NiAs2O4 (P42/mbc): calculated and measured properties

Lattice constant a: calculated: PBE+U 8.352 Å; GGA-PBEsol 8.156 Å | measured: 8.22 Å (Pb3O4 type); 8.24 Å (PbPb2O4 type)
Lattice constant c: calculated: GGA-PBEsol 5.66 Å; PBE+U 5.776 Å | measured: 5.63 Å (PbPb2O4 type); 5.631 Å (tetragonal); 5.612 Å (single crystal, 293 K, single-crystal X-ray diffraction); 5.62 Å (Pb3O4 type)